Simulation summary

With DFT-PBEsol, we obtain for O6RuScSr2 [R-3, no. 148] (remark: not the ground state; doubtful: the moment doesn't fit the electron count, so bands are partly filled on this k-mesh) an electronic density of states near the Fermi level (within about 0.4 eV) of 0.260 states/eV per atom, a spin polarization ratio near the Fermi energy of 33.65 % and a largest atomic spin magnetic moment of 1.528 μB. As measured, O6RuScSr2 (P21/c) has an ordered moment of 1.97 μB (for Ru, 3 K, neutron powder diffraction).